DFT results

Formula	Symmetry	Case	Method	Remark	Result	measured
In₆Ag₄K	P6̄m2	-	PBEsol	-	mean atomic volume 23.2 A^3/atom	-
MoWS₂Se₂	P3m1	+1% biaxial strain in the (0001) plane	r2SCAN+rVV10	-	lowest zone-centre optic mode frequency (negative when imaginary) 15.94 cm-1	-
NiK₂O₂	I4/mmm	-	LAK	-	largest on-site spin moment 1.345 Bohr magnetons	-
C	Fd3̄m	+1% biaxial strain in the (111) plane, other dimensions held	PBE	without LO-TO splitting	maximum zone-center phonon frequency (no LO-TO splitting) 1289 cm-1	unstrained C (diamond, Fd-3m): highest zone-centre phonon 1332 cm⁻¹ (single crystal, T2g, Raman)
ScGe₂TaO₆	Pmm2	-	HSE06	-	calculated bandgap 2.53 eV	-
NiPtTi₂Si₂	Pmn2₁	-	SCAN	-	mean atomic volume 13.7 A^3/atom	-
α-PtO₂	P6₃mc	-1% uniaxial strain along [1-100]	HSE06@PBE	-	calculated bandgap 2.85 eV	PtO2 (P-3m1): band gap 1.3 eV (film, optical)
Zn₃AuSbO₆	R3̄c	-	r2SCAN	-	conduction-band effective mass 0.30 m0	-
SnZn₂SiO₆	R3	+3% biaxial strain in the (0001) plane	optB88-vdW	-	calculated bandgap 1.70 eV	-
LaLuO3	C2/m	-	r2SCAN	-	unit-cell edge length a 13.43 Å; cell length b 3.823 Å; c 6.461 Å; ρ 8.160 g/cc; average nearest-neighbor distance 2.265 Å; lattice angle β of the conventional cell 117.4 degrees	-
TaW	Cmmm	-0.75% uniaxial strain along [001]	PBEsol	-	mean atomic volume 16.5 A^3/atom	-
MoSSe	-	sheet	r2SCAN	doubtful	electron affinity 4.64 eV	-
Sn₃Ge₃Si₆N₁₆	P1	-2.25% biaxial strain in the (010) plane	r2SCAN	doubtful	hole effective mass m_h* harmonically averaged over directions 1.531 m0	-
TaTiO₄	P4̄2₁m	-2.25% biaxial strain in the (001) plane	PBEsol	-	average DOS within approximately ±0.4 eV of the Fermi level 0.524 states/eV per atom; spin polarization around the Fermi energy 47.27 %; largest on-site spin moment 0.551 Bohr magnetons; elastic strain energy 13.72 meV atom⁻¹; ⟨σ_∥⟩ (tension positive) -8.604 GPa	-
TaLiO₃	Cmcm	-	r2SCAN	-	mean atomic volume 14.0 A^3/atom	TaLiO3 (R3c): volume 10.56 Å³/atom (diffraction)
Sn₂AgIrHf₂	R3m	-1.6% uniaxial strain along [1-100]	PBE	-	hole effective mass m_h* harmonically averaged over directions 0.532 m0	-
WMoO4	P-6m2	-	mBJ	-	calculated bandgap 0.54 eV	-
MoWS₂Te₂	-	isolated sheet, +2.4% biaxial strain in its plane	rev-vdW-DF2	-	electron affinity 4.20 eV	-
chalcopyrite GaAgS₂	I4̄2d	+1% biaxial strain in the (001) plane	PET-OMat-S (machine-learned potential)	-	lowest zone-centre optic mode frequency (negative when imaginary) 36.24 cm-1	-
L10 AgAu	-	+1.5% uniaxial strain along [100]	PBE+D3(BJ)	-	lowest zone-centre optic mode frequency (negative when imaginary) 103.1 cm-1	-
AlScGeO	R3̄m	-	r2SCAN	-	mean atomic volume 16.2 A^3/atom	-
ScGa2AlO6	Cm	at 2.5 GPa	PBE	-	unit-cell edge length a 11.27 Å; cell length b 3.041 Å; c 6.419 Å; ρ 4.829 g/cc; average nearest-neighbor distance 1.907 Å; minimum distance from Ga to its nearest neighbors 1.842 Å	-
SnHfSSe₃	P3m1	+2% biaxial strain in the (0001) plane	PBE+D3(BJ)	-	hole effective mass m_h* harmonically averaged over directions 0.464 m0; elastic strain energy 7.972 meV atom⁻¹; ⟨σ_∥⟩ (tension positive) 2.582 GPa	-
HfSiC₂	R3m	on the lattice of TiSiC2	PBE	doubtful	conduction-band effective mass 0.47 m0	-